DFT results

PBEsol run on tantalum mononitride (TaN) (P6_3/mmc, no. 194), -4.5% biaxial strain in the (0001) plane, other dimensions held finished: density of states within about 0.2 eV of the Fermi level = 0.185 states/eV per atom, mean Fermi velocity = 6.042 10⁵ m/s, energy relative to the unstrained cell = 129.5 meV/atom, mean in-plane stress, positive in tension = -48.01 GPa
rev-vdW-DF2 run on Nb4SSe7 (P3m1) (remark: doubtful) finished: density of states within about 0.4 eV of the Fermi level = 0.698 states/eV per atom
LDA+U run on titania (TiO2) (P3_221, no. 154) finished: electron effective mass = 1.39 m_e [experiment: TiO2 (anatase, I41/amd): electron mass = 1 m_e (single crystal)]
EAM (force field) run on Pt2NiAg2Cu7 (Pmm2, no. 25) (remark: without LO-TO splitting) finished: highest zone-center phonon = 252 cm-1
PBE run on ZnGeI6, 2D slab finished: electron affinity = 5.70 eV
SevenNet-l3i5 (machine-learned potential) run on CrNiSTe (P3m1) (remark: doubtful: it relaxed to a cell whose proportions differ from the given one's by over 8%) finished: lowest optical phonon at the zone centre (negative if imaginary) = -47.78 cm⁻¹
r2SCAN run on BaPbSn2O6 (P4/mmm, no. 123), -1.6% biaxial strain in the (001) plane finished: theoretical smallest direct gap = 2.264 eV
RPBE run on ordered CuIn0.5Ga0.5O2 (P-3m1, no. 164) finished: theoretical band gap = 0.21 eV
PBEsol run on FeCo2NiB4 (Amm2), -1.2% uniaxial strain along [001] finished: lattice constant a = 6.051 Å, lattice constant b = 2.841 Å, lattice constant c = 7.102 Å, density = 7.498 g/cm³, mean distance to the nearest neighbour = 1.933 Å, shortest distance from Fe to its first shell of neighbours = 2.032 Å
PBE+D3(BJ) run on Bi2Te3 (R-3m), +1.6% biaxial strain in the (0001) plane finished: volume = 34.2 Å³/atom [experiment: unstrained Bi2Te3 (R-3m): volume = 33.87 Å³/atom (diffraction)]
PBEsol run on Hf2N2O (C2/c, no. 15), -3% biaxial strain in the (001) plane, other dimensions held finished: energy relative to the unstrained cell = 46.33 meV/atom, mean in-plane stress, positive in tension = -21.30 GPa
r2SCAN run on tetragonal barium titanium oxide (P4mm, no. 99), +1% uniaxial strain along [100], other dimensions held finished: energy relative to the unstrained cell = 0.982 meV/atom, uniaxial stress, positive in tension = 2.857 GPa
PBEsol run on ordered Sn0.5Si0.5O2 (C2, no. 5), +3% biaxial strain in the (100) plane finished: theoretical band gap = 2.71 eV
PBE run on HfVSiGeTe8, 2D slab finished: mean distance to the nearest neighbour = 2.693 Å, height between the outermost atoms = 7.208 Å, lattice constant a = 3.961 Å, lattice constant b = 10.84 Å, mean distance from the V site to its 8 nearest neighbours = 2.841 Å
GW (G0W0@PBE) run on ordered Ga0.5Al0.5Sb (P3m1, no. 156) finished: theoretical smallest direct gap = 0.775 eV
LDA run on SrLa (Pm-3m) finished: volume = 39.7 Å³/atom
PBE run on SnHgSeTe (Pm, no. 6) finished: volume = 29.1 Å³/atom
r2SCAN run on K3MgCo2F9 (P4/mmm, no. 123) finished: largest spin moment on one atom = 2.770 μB
PBE run on distrontium rhodate (Sr2RhO4) (I4/mmm, no. 139), at 5 GPa finished: magnetic moment = 0.11 μB/atom
PBEsol run on PbPdCo2O4 (P2/m, no. 10), +1.5% uniaxial strain along [010] finished: lattice constant a = 4.850 Å, lattice constant b = 2.958 Å, lattice constant c = 6.531 Å, density = 9.049 g/cm³, mean distance to the nearest neighbour = 1.968 Å, shortest distance from O to its first shell of neighbours = 1.843 Å
PBEsol run on ordered In0.5Ga0.5AlO3 (Cm, no. 8), +1.5% biaxial strain in the (010) plane finished: lattice constant a = 12.51 Å, lattice constant b = 3.043 Å, lattice constant c = 5.979 Å, density = 5.018 g/cm³, mean distance to the nearest neighbour = 1.861 Å, shortest distance from O to its first shell of neighbours = 1.776 Å
HSE06@PBE run on GaAlAs2 (P3m1), +1.5% biaxial strain in the (0001) plane finished: theoretical band gap = 1.33 eV
SevenNet-l3i5 (machine-learned potential) run on KLaZr2O6 (I-42m), +2.4% biaxial strain in the (001) plane finished: energy relative to the unstrained cell = 12.82 meV/atom, mean in-plane stress, positive in tension = 5.812 GPa
LDA run on Ru (Fm-3m) finished: density of states within about 0.2 eV of the Fermi level = 1.022 states/eV per atom, mean Fermi velocity = 7.142 10⁵ m/s, shear modulus (Hill average) = 210.7 GPa, Young's modulus (Hill average) = 527.9 GPa, elastic constant C11 = 543.8 GPa, elastic constant C12 = 262.5 GPa [experiment: Ru (P63/mmc): shear modulus = 172 GPa; Ru (hcp, P63/mmc): Young's modulus = 432 GPa]